DFT results

HfSn3Se8 (space group I-42m) was studied in MACE-MPA-0 (machine-learned potential) (remark: without LO-TO splitting), where its top zone-centre optical mode equals 185 1/cm.

ordered Ta0.5Nb0.5Al3 (space group C2/m, #12) was studied in PET-OMat-S (machine-learned potential) (remark: without LO-TO splitting), where its top zone-centre optical mode equals 350 1/cm.

zinc-blende TiC (space group F-43m, #216) was studied in DFT-PBEsol (remark: without LO-TO splitting), where its top zone-centre optical mode equals 562 1/cm.

Experiment gives Si (Fd-3m) a highest zone-centre phonon of 520 cm⁻¹ (diamond cubic, single crystal, micro-Raman). c-Si was studied in r2SCAN+rVV10 (remark: without LO-TO splitting), where its top zone-centre optical mode equals 519 1/cm.

Within DFT-PBEsol, ordered Ta0.5Nb0.5W (space group P2/m, #10) (remark: without LO-TO splitting) is found to have a top zone-centre optical mode of 249 1/cm.

Experimentally, unstrained SiS2 (bulk chain structure of edge-sharing tetrahedra, Ibam) has a highest zone-centre phonon of 630 cm⁻¹ (Raman). HP3-SiS2 (+0.8% (001) biaxial strain) was studied in DFT-PBE (remark: without LO-TO splitting), where its top zone-centre optical mode equals 525 1/cm.

La2CrFeO6 (space group R-3) was studied in MACE-MPA-0 (machine-learned potential) (remark: without LO-TO splitting), where its top zone-centre optical mode equals 560 1/cm.

ordered Cd0.5Zn0.5S (space group R3m, #160) was studied in PET-OMAD-S (machine-learned potential) (remark: without LO-TO splitting), where its top zone-centre optical mode equals 322 1/cm.